compound & symmetry & measured & theory & remark & volume per atom [A^3/atom] \\
\hline
hashemite (BaCrO$_{4}$) & - & volume = 15.38 Å³/atom (diffraction) & PBE0 & - & 16 \\
KOH & P2$_{1}$/c & volume = 14.04 Å³/atom (diffraction) & MS2 & - & 14 \\
wolframite-type MgMoO4 & P2/c & MgMoO4 (C2/m): volume = 13.23 Å³/atom (293 K, diffraction) & PBE0 & - & 11 \\
CeSn3 & Pm-3m & volume = 26.14 Å³/atom (diffraction) & LAK & - & 28 \\
CsSnI3 & Pnma & volume = 43.59 Å³/atom (300 K, diffraction) & vdW-DF2 & it relaxed far from the starting structure & 51 \\
TiBr2 & P-3m1 & - & RPBE & it relaxed far from the starting structure & 34 \\
B2 HfCo & Pm-3m & volume = 15.84 Å³/atom (diffraction) & MS2 & - & 16 \\
monoclinic Li$_{2}$ZrO$_{3}$ & - & - & PBE0 & - & 10 \\
Al$_{2}$SiO$_{4}$(OH)$_{2}$ & Pnma & - & r2SCAN meta-GGA & - & 8 \\
CsSmCdSe$_{3}$ & Cmcm & volume = 31.66 Å³/atom (153 K, diffraction) & r2SCAN+rVV10 & - & 32 \\
Hf$_{3}$Ge$_{2}$ & P4/mbm & - & DFT-LDA & - & 18 \\
Eu & Im$\bar{3}$m & - & PBE+D3 & - & 39 \\